Calculated properties

Be$_3$ZnO$_4$ in Amm2 by GGA-PBEsol => electron effective mass 0.45 electron masses
PbHgS$_2$ in P3m1 by HSE => calculated smallest direct gap 1.741 eV
CoAgSi$_2$ in Pmc2$_1$, under biaxial strain of -3% in the (100) plane by MACE-MPA-0 (machine-learned potential) (remark: doubtful: it relaxed to a cell whose proportions differ from the given one's by over 8%) => volume 13.9 Å³ per atom
GeTiO4 in P63mc by rigid-ion Morse (force field) => volume 22.0 Å³ per atom
ScCu2GaO4 in P-3m1, at 6 GPa by GGA-PBEsol => electron effective mass 0.48 electron masses
SnCdO$_2$ in P4mm, keeping the SnMgO$_2$ lattice by GGA-PBEsol (remark: doubtful) => hole mass (harmonic mean over directions) 1.027 m_e
NiO (nickel oxide) in Fm$\bar{3}$m, pressure: 10 GPa by GGA-PBE (remark: doubtful) => calculated band gap 0.00 eV; vs lab value: NiO (NaCl type, Fm-3m) at ambient pressure: band gap 4.0 eV
cassiterite (tin dioxide), -1% uniaxial strain parallel to [100] by rigid-ion Morse (force field) => energy relative to the unstrained cell 0.665 meV/atom, uniaxial stress, positive in tension -1.766 GPa
CdZn$_4$S$_5$ in I$\bar{4}$m2 by GGA-PBE => elastic Debye temperature 289.2 K
AuCo$_4$In$_3$ in P$\bar{6}$m2 by r²SCAN => volume 17.2 Å³ per atom
PbSnSeTe in R3m, under biaxial strain of -1.2% in the (0001) plane by TPSS => energy relative to the unstrained cell 1.903 meV/atom, mean in-plane stress, positive in tension -0.791 GPa
ScCd$_2$ in Fd$\bar{3}$m by r²SCAN => density of states within about 0.2 eV of the Fermi level 0.959 states/eV per atom
Mg4Al6O12S in I-43m, on the lattice of Cd4Al6O12S by GGA-PBE (remark: doubtful) => hole mass (harmonic mean over directions) 7.888 m_e
InGaAlP3 in P3m1, on the lattice of InGaAlAs3 by GGA-PBEsol => lowest optical phonon at the zone centre (negative if imaginary) 61.75 cm⁻¹
Pd$_6$Ge$_2$Si in P$\bar{6}$2m, P$\bar{6}$2m-ordered, unlike-pair fraction 42% by GGA-PBE => density 9.898 g/cm³, mean distance to the nearest neighbour 2.522 Å, lattice constant a 6.662 Å, lattice constant c 7.087 Å
HTlO$_2$ in Pa$\bar{3}$ by PET-OMat-S+D3(BJ) (machine-learned potential) => shear modulus (Hill average) 34.52 GPa, Young's modulus (Hill average) 94.58 GPa, elastic constant C11 162.1 GPa, elastic constant C12 100.7 GPa, elastic constant C44 37.34 GPa, Poisson's ratio (Hill average) 0.370
InAl$_5$Sb$_6$ in P31m, under biaxial strain of +1.2% in the (10$\bar{1}$0) plane by MACE-MPA-0+D3(BJ) (machine-learned potential) => energy relative to the unstrained cell 2.477 meV/atom, mean in-plane stress, positive in tension 1.101 GPa
KLaTi$_2$O$_6$ in Fm$\bar{3}$m by mBJ => calculated smallest direct gap 2.793 eV
Li$_4$Ag$_2$ZnGe in R3m by SevenNet-0 (machine-learned potential) => shear modulus (Hill average) 13.24 GPa, Young's modulus (Hill average) 36.17 GPa, elastic constant C11 73.87 GPa, elastic constant C12 36.31 GPa, elastic constant C13 26.99 GPa, elastic constant C33 76.11 GPa
HfSSe in P3m1, pressure: 0.5 GPa by DFT-LDA => calculated band gap 0.36 eV
LiCaN in Pnma, under biaxial strain of -1% in the (001) plane by GGA-PBEsol => lowest optical phonon at the zone centre (negative if imaginary) 125.0 cm⁻¹, mean electronic relative permittivity 5.908, long-wavelength refractive index (mean over directions) 2.431
C15 HfCo2 in Fd-3m, no spin by GGA-PBE => volume 13.4 Å³ per atom; vs lab value: HfCo2 (Fd-3m): volume 13.68 Å³/atom (diffraction)
CaHfAg$_2$Sn$_4$ in P4/mmm, -1.5% uniaxial strain parallel to [110] by PET-OMat-S (machine-learned potential) => volume 23.0 Å³ per atom
La$_2$ScTiO$_6$ in P4/mmm by GGA-PBE => density 5.971 g/cm³, mean distance to the nearest neighbour 2.156 Å, lattice constant a 4.022 Å, lattice constant c 8.021 Å, mean distance from the Ti site to its 6 nearest neighbours 1.990 Å
In$_2$GaAlAs$_4$ in Pmm2, under biaxial strain of +2.4% in the (010) plane by CHGNet 0.3.0 (machine-learned potential) => energy relative to the unstrained cell 4.351 meV/atom, mean in-plane stress, positive in tension 1.087 GPa
InGa3Al3As7 in Cm, on the lattice of InGa3Al3P7 by GGA-PBEsol => mean distance to the nearest neighbour 2.373 Å, mean distance from the As site to its 4 nearest neighbours 2.389 Å
chalcopyrite silver gallium sulfide by vdW-DF2 => calculated band gap 0.59 eV; vs lab value: band gap 2.62 eV (298 K)
Ruddlesden-Popper Ba2ZrO4 in I4/mmm by DFT-LDA => calculated band gap 2.99 eV
C (carbon), two-dimensional (2D) nanosheet, in-plane ε$_{xx}$ = ε$_{yy}$ = +1% by r²SCAN => mean distance to the nearest neighbour 1.432 Å, height between the outermost atoms 0.000 Å, shortest distance from C to its first shell of neighbours 1.432 Å, longest distance from C to its first shell of neighbours 1.432 Å
SnReS4, sheet by GGA-PBEsol => formation energy -0.24 eV per atom
PdCo$_3$ in R$\bar{3}$m by WC => density of states within about 0.2 eV of the Fermi level 1.104 states/eV per atom, mean Fermi velocity 2.951 10⁵ m/s, spin polarisation near the Fermi level -71.38 %, largest spin moment on one atom 1.753 μB
TiCoAgAl in P4mm by EAM (force field) (remark: doubtful: it relaxed to a cell whose proportions differ from the given one's by over 8%; without LO-TO splitting) => highest zone-center phonon 277 cm⁻¹